* PbSi3C2Ge2 [P3m1]: MACE-MPA-0 (machine-learned potential) volume per atom 16.7 Å^3/atom
* alpha-Si3N4 [P31c], +3.6% shear strain between [0001] and [1-100]: SevenNet-0 (machine-learned potential) energy relative to the unstrained structure 4.992 meV per atom, τ 4.164 GPa
* Al2Rh [P4/mmm]: vdW-DF-C09 volume per atom 17.0 Å^3/atom
* D022 VNi3, at 16 GPa: revTPSS electronic DOS in a window of about ±0.2 eV centered on the Fermi energy 0.629 states/eV per atom, mean magnitude of the group velocity on the Fermi surface 2.858 10⁵ m/s
* matlockite (PbFCl): r2SCAN melting temperature 774.8 K; vs expt.: melting point 874 K
* Co6MoSi6 [P6/mmm]: PET-OMat-S (machine-learned potential) ΔE_f -0.46 eV atom⁻¹
* GeBiSbS4, 2D form, +1% biaxial strain in its plane: PBEsol (remark: doubtful) VBM depth below vacuum 5.81 eV
* Mg2PdZn [P4/mmm], -3% uniaxial strain along [110]: r2SCAN computed bandgap 0.00 eV
* Zn2PbGeO6 [R3]: PBE ΔE_f -1.26 eV atom⁻¹
* ordered Ta0.75Nb0.25C [Cmmm], +3% uniaxial strain along [001], other dimensions held: PBEsol electronic DOS in a window of about ±0.2 eV centered on the Fermi energy 0.334 states/eV per atom
* zinc-blende NbN [F-43m]: PBEsol electronic DOS in a window of about ±0.2 eV centered on the Fermi energy 0.657 states/eV per atom, mean magnitude of the group velocity on the Fermi surface 3.890 10⁵ m/s, energy relative to the P63/mmc phase 484.1 meV per atom
* LuNbSe4 [P-6m2], +0.5% biaxial strain in the (0001) plane: PBE+D3(BJ) computed bandgap 0.00 eV
* rock-salt AgCl [Fm-3m], +4.5% shear strain between [001] and [110]: PBE+D3 effective mass of electrons 0.27 m_0; vs expt.: unstrained AgCl (Fm-3m): electron mass 0.41 m_e (polaron)
* cubic KMnF3: PBE+U magnetic moment 0.00 μB per atom
* zinc-blende CdSe [F-43m], +3% uniaxial strain along [001], other dimensions held: bond-order (force field) wavenumber of the lowest-lying optical phonon at the Brillouin zone centre (negative if imaginary) 216.7 cm-1
* Ni3Al2Sb2 [Cm]: PBE computed bandgap 0.00 eV
* NiS [R3m], on the lattice of NiSe: PBEsol average nearest-neighbour interatomic distance 2.287 Å, ⟨d_NN⟩ (S site, 5-fold coordination) 2.375 Å
* CuP2BiSe6 [P-31c], +1.5% uniaxial strain along [11-20], other dimensions held: MACE-MPA-0+D3(BJ) (machine-learned potential) energy relative to the unstrained structure -0.211 meV per atom, σ_uniaxial (tensile > 0) 0.683 GPa
* HfVN2 [Pmmn]: MACE-MPA-0 (machine-learned potential) ΔE_f -1.34 eV atom⁻¹
* PdNiSn2 [Pmn21]: PBEsol electronic DOS in a window of about ±0.2 eV centered on the Fermi energy 0.277 states/eV per atom
* wurtzite AlAs [P63mc]: MACE-MPA-0 (machine-learned potential) Voigt–Reuss–Hill shear modulus 34.47 GPa, isotropic Young's modulus in the Voigt–Reuss–Hill (VRH) scheme 91.17 GPa, C11 132.6 GPa, C12 66.17 GPa, C13 53.11 GPa, C33 161.3 GPa; vs expt.: AlAs (F-43m): shear modulus 42.4 GPa, Young's modulus 116 GPa
* BaSrTi2O6 [Pmm2], +1.6% uniaxial strain along [001]: PBEsol volume per atom 12.4 Å^3/atom
* CuZnO2 [P-4m2]: PBE C33 137.7 GPa, C44 44.58 GPa, isotropic Poisson ratio (VRH) 0.409, longitudinal wave velocity of the polycrystalline aggregate 5.454 km s⁻¹, shear sound speed (polycrystalline) 2.138 km s⁻¹, Debye temperature from elastic wave velocities 314.8 K
* CoPtNi2Si4 [Pm]: GFN1-xTB (tight binding) (remark: doubtful: it relaxed to a cell whose proportions differ from the given one's by over 8%) Voigt–Reuss–Hill shear modulus 46.14 GPa, isotropic Young's modulus in the Voigt–Reuss–Hill (VRH) scheme 123.1 GPa
* NiSi3P4 [I-42m], at 2 GPa: GW (G0W0@PBEsol) computed direct gap E_g,dir 0.784 eV
* W3MoS3Se5 [Cm], +0.8% biaxial strain in the (100) plane: LDA computed direct gap E_g,dir 1.339 eV
* MgMnGe [P4/nmm]: PBE computed bandgap 0.00 eV
* AlZrCN [P4/mmm], -1.5% biaxial strain in the (001) plane: PET-OMAD-S (machine-learned potential) (remark: without LO-TO splitting) maximum zone-center phonon frequency (no LO-TO splitting) 587 cm-1
* CdZnV2O7 [C2], +1.5% biaxial strain in the (001) plane: PBE+U computed direct gap E_g,dir 2.781 eV
* MgGeN2 [R-3m], -1% biaxial strain in the (0001) plane: LDA computed bandgap 2.34 eV; vs expt.: MgGeN2 (Pna21): band gap 4.28 eV (film, optical transmittance)
* LaScO3 [P3m1], at 4 GPa: SevenNet-l3i5+D3(BJ) (machine-learned potential) volume per atom 13.4 Å^3/atom; vs expt.: LaScO3 (Pnma) at ambient pressure: volume 13.31 Å³/atom (diffraction)
* TiRuO4 [Pmn21], -0.75% uniaxial strain along [001]: PBEsol lattice parameter a 3.013 Å, lattice parameter b 9.109 Å, c 4.529 Å, mass per unit volume 5.690 g/cm^3, average nearest-neighbour interatomic distance 1.942 Å, shortest O–X distance (X in the first shell) 1.906 Å